Calculated properties

Formula  Symmetry  Case  expt.  Method  Remark  Result
stannite Cu2ZnSnSe4  -  (100)-plane biaxial strain: +1.5%, cell clamped out of plane  unstrained Cu2ZnSnSe4 (I-4): highest zone-centre phonon = 236 cm⁻¹ (powder, Raman)  PET-MAD-S 1.6 (machine-learned potential)  without LO-TO splitting  ω_max(Γ) 208 1/cm
ZrTaCu2  P4mm  -  -  DFT-PBEsol  -  unit-cell edge length a 4.448 angstrom; lattice parameter c 9.468 angstrom; mass density 10.62 g/cm³; average nearest-neighbor distance 2.686 angstrom; min. Zr–1NN distance 2.707 angstrom; longest Zr–X distance (X = first-shell neighbor) 3.282 angstrom
PdSb2  C2/c  biaxially strained by -1.2% in the (001) plane  unstrained PdSb2 (Pa-3): band gap = 0 eV (a metal, no gap)  DFT-r2SCAN  -  calculated bandgap energy 0.34 eV
CdI2-type VCl2  -  -  -  DFT (LDA)  not the ground state  net magnetic moment μ 1.00 Bohr magnetons per atom